Q: What does DFT (PBEsol) give for intermetallic La2Rh2Ga(110) [Cmce] (10.1 Å film)?
A: The work function φ is 3.16 eV.

Q: What does r2SCAN+SOC give for intermetallic USn3 [Pm-3m] (remark: not the ground state; doubtful)?
A: The net spin moment is 0.48 Bohr magnetons per atom.

Q: What does vdW-DF2 give for AcCuF6 (actinium copper fluoride) [R-3m] (remark: doubtful)?
A: The orientationally averaged effective hole mass (harmonic average) is 1.639 mₑ.

Q: What does r2SCAN meta-GGA give for SbAsP6 [R3]?
A: The volume per atom is 22.0 Å3/atom.

Task: estimate the MACE-MPA-0 (machine-learned potential) result for intermetallic Ta5Pt(010) [Cmmm] (13.5 Å film).
Answer: surface energy 2.75 J/m2

Q: What does r2SCAN meta-GGA give for HfSi2 (hafnium silicide) [P6_222]?
A: The cell length a is 4.939 Å, the lattice constant c is 6.822 Å, the density is 8.112 g cm⁻³, the average nearest-neighbor distance is 2.666 Å and the closest atom–atom distance is 2.647 Å.
In the lab, HfSi2 (C49, Cmcm) shows a density of 7.97 g/cm³.

Task: estimate the r2SCAN meta-GGA result for intermetallic Ba8Mg(100) [I4/mmm] (14.2 Å film).
Answer: density of states within about 0.2 eV of the Fermi energy 1.453 states/eV per atom

Q: What does r2SCAN+rVV10 give for Mg substituting for Mn in Cs2MnF5 [P4/mmm] (1 in 4) (remark: not the ground state)?
A: The net spin magnetic moment per cell is 11 Bohr magnetons and the largest atomic spin magnetic moment is 3.304 Bohr magnetons.

Task: estimate the r2SCAN meta-GGA result for the (11-20) facet of MgZn2O3 (magnesium zinc oxide) [P-3m1] (9.0 Å film).
Answer: calculated minimum direct energy gap 1.238 eV
When MgZn2O3 (alloy, P63mc) is measured, the band gap is 3.99 eV (film, optical transmission).

Task: estimate the HSE06 hybrid DFT result for the neutral gold vacancy (site 2 of 4) in Au7In6Sb2 (gold indium antimonide) [P-3m1] (45-atom cell).
Answer: density of states within about 0.4 eV of the Fermi energy 0.345 states/eV per atom

Q: What does DFT (PBEsol) give for intermetallic BaMgIn3Ga [P3m1]?
A: The E_f is -0.31 eV/atom.

Task: estimate the HSE06 hybrid DFT result for the (10-10) surface of Zr2V3Ru [P63/mmc] (13.6 Å film) (remark: doubtful: it includes the strain energy of another functional's geometry).
Answer: surface energy 2.37 J/m2